hexagonal CaRh3Sn2 [P6/mmm]
functional: MS1
remark: doubtful
DOS near EF (about ±0.2 eV): 0.359 states/eV per atom

orthorhombic NbSi4Ti [F222], under uniaxial strain of -2.4% in the [010] direction
functional: LDA
DOS near EF (about ±0.2 eV): 0.257 states/eV per atom

cubic CeInPd2 [Fm-3m]
functional: PBEsol+SOC
DOS near EF (about ±0.2 eV): 1.777 states/eV per atom
highest spin moment of any atom: 0.336 μ_B
max. abs. orbital moment on a single atom: 0.322 μ_B
measured: CeInPd2 (P63/mmc): ordered moment 0.11 μB (for Ce, In NMR and NQR in the antiferromagnetic state)

Ti4Ru2CoCu [Amm2]
functional: optB88-vdW
DOS near EF (about ±0.2 eV): 0.749 states/eV per atom